Q: What does our DFT code (PBE, five facets) give for L1_2-Pd3Zr (Zr richness = 0.86)?
A: The share of {100} facets is 14.9 %, the dominant facet fraction is 81.4 %, the spread in work function is 285 meV and the mean surface stress ⟨f⟩ is 2.11 N/m.

Task: estimate the RPBE result for a Bi2GeTe4(0001) slab [R-3m, No. 166].
Answer: adsorption energy of atomic hydrogen at the GGA-RPBE level 1.33 eV

Task: estimate the r²SCAN result for platinum boride (Pt3B) [Cm, No. 8].
Answer: mass per unit volume 18.21 g/cm³, energy relative to the most stable decomposition products 13 meV per atom, atomization energy per atom 6.03 eV atom⁻¹ and electronic density of states at the Fermi level N(EF) 0.35 per eV per atom

Task: estimate the r²SCAN result for Mg2ScAlO5 [R3m].
Answer: stabilisation energy of the self-trapped hole relative to the delocalised hole 0.65 eV and hole polaron level depth (ε_pol − E_VBM) 1.87 eV

Task: estimate the DFT code (r2SCAN, Freysoldt) result for 3-fold VO beside the dopant in Sr-doped HfO2 (4 nm) on SiO2 (3.5 nm).
Answer: EB 1.87 eV, memory window ΔVth 3.02 V, log10 of the retention time in seconds 6.97 and log10 of the erase time in seconds -2.60

Task: estimate the r²SCAN result for HfO2: the (−111) surface of monoclinic HfO2 with 1 O and 4 H added, structure e0470d.
Answer: E_rel (start = 0) -3.06 eV

Q: What does band alignment in G0W0 (on r2SCAN's bands) give for the (01-12) surface of PbZnF6 [R-3]?
A: The E_vac − E_VBM at the G0W0 level is 12.41 eV and the E_vac − E_CBM (G0W0, most stable face) is 7.25 eV.

Q: What does r²SCAN give for AuBe5-type ZrNi5?
A: The net magnetic moment μ is 0.26 μ_B/atom.

Task: estimate the r²SCAN result for NaGe3P3 [Pmc21].
Answer: net magnetic moment μ 0.00 μ_B/atom

Q: What does r2SCAN+rVV10 give for a HgZnGeS4(001) slab [I-4, No. 82]?
A: The ionisation energy I at the semilocal level is 6.29 eV and the semilocal EA is 4.45 eV.

Q: What does VASP (PBE) give for the Si-terminated 3C-SiC(111) surface fully functionalized with CN and CH3 in a 2:1 ratio (remark: counted from the hydrogen-terminated face)?
A: The surface stress increment is -4.27 N/m.

Task: estimate the DFT code (PBEsol) result for Si: the Si(001) surface with 1 C, 1 O and 1 H added, structure 6e43fd.
Answer: E_rel (start = 0) -1.44 eV

Task: estimate the r²SCAN result for Pt3Au2 [P-3m1].
Answer: average volume per atom 16.1 Å3/atom

Task: estimate the DD-r2SCANH with spin-orbit coupling result for BaBr2·H2O [P2_1/m, No. 11].
Answer: DD-r²SCANH Eg(min. direct) − Eg(fundamental) 0.00 eV

Q: What does r²SCAN give for Rb3MoO4(OH) [C2, No. 5]?
A: The heat of formation is -2.00 eV atom⁻¹.

Q: What does r²SCAN give for yttrium copper lead phosphide (YCu2PbP2) [P-3m1, No. 164]?
A: The net magnetic moment μ is 0.00 μ_B/atom.

Q: What does PBE give for LaCu [Pm-3m]?
A: The net magnetic moment μ is 0.00 μ_B/atom.

Q: What does r2SCAN+rVV10 give for vacancy-ordered double perovskite Cs2PtBr6?
A: The heat of formation is -1.24 eV atom⁻¹.

Task: estimate the PBE result for Cs7Li2(PO4)2 [P-1, No. 2].
Answer: heat of formation -1.85 eV atom⁻¹

Task: estimate the HSE06, with the vacuum from r2SCAN+rVV10 result for the (101) facet of lead fluoride (PbF4) [I4_1/amd, No. 141].
Answer: HSE06 depth of the valence band maximum below the vacuum level 11.89 eV and HSE06 electron affinity 8.66 eV

Q: What does r²SCAN give for EuCo2Al9 [P6/mmm]?
A: The average volume per atom is 17.1 Å3/atom.
Experiment gives it a volume of 17.40 Å³/atom (293 K, diffraction).

Q: What does r²SCAN give for RbBa3(N3)Te3 [P2/m]?
A: The average volume per atom is 35.6 Å3/atom.

Q: What does the study of a defect (r2SCAN, against HSE06's band edges) give for interstitial H in defect chalcopyrite HgGa2S4 [I-4]?
A: The E_form (mid-gap Fermi level, growth conditions favoring the defect) is 0.69 eV.

Task: estimate the r²SCAN result for CsCl-type VMn.
Answer: largest atomic magnetic moment 2.62 Bohr magnetons, μ_0M_s 0.09 T and abs(P(EF)) 6 %

Task: estimate the r2SCAN+U result for magnesium vanadium oxide (MgVO3) [Cmcm, No. 63] (remark: the magnetic order is undecided).
Answer: largest atomic magnetic moment 0.72 Bohr magnetons, μ_0M_s 0.00 T and energetic preference for ferromagnetism over the lowest-lying alternative ordering 0.0 meV per magnetic atom

Task: estimate the HSE06 result for cadmium chloride (CdCl2) [C2/m, No. 12].
Answer: theoretical direct band gap 4.47 eV
Experiment gives CdCl2 (R-3m) a band gap of 6.4 eV (single crystal, near-normal-incidence reflectance).

Task: estimate the r2SCAN+rVV10 result for thallium indium chloride (TlInCl4) [I-42m, No. 121].
Answer: net magnetic moment μ 0.00 μ_B/atom

Q: What does r2SCAN+rVV10 give for europium magnesium antimonide (EuMg2Sb2) [P-3m1, No. 164]?
A: The heat of formation is -0.91 eV atom⁻¹.

Q: What does r²SCAN give for the (111) facet of Li-Sr-Pt compound LiSr2Pt [Fm-3m, No. 225]?
A: The WF is 2.65 eV.

Q: What does r²SCAN give for TaSbO5 [Cc]?
A: The heat of formation is -2.27 eV atom⁻¹.

Task: estimate the r2SCAN+rVV10 result for Y2C electride [R-3m, No. 166].
Answer: heat of formation -0.43 eV atom⁻¹

Q: What does r²SCAN give for MnBi2 [I4/mcm]?
A: The largest atomic magnetic moment is 4.10 Bohr magnetons, the μ_0M_s is 0.00 T, the abs(P(EF)) is 0.0 % and the energetic preference for ferromagnetism over the lowest-lying alternative ordering is -11 meV per magnetic atom.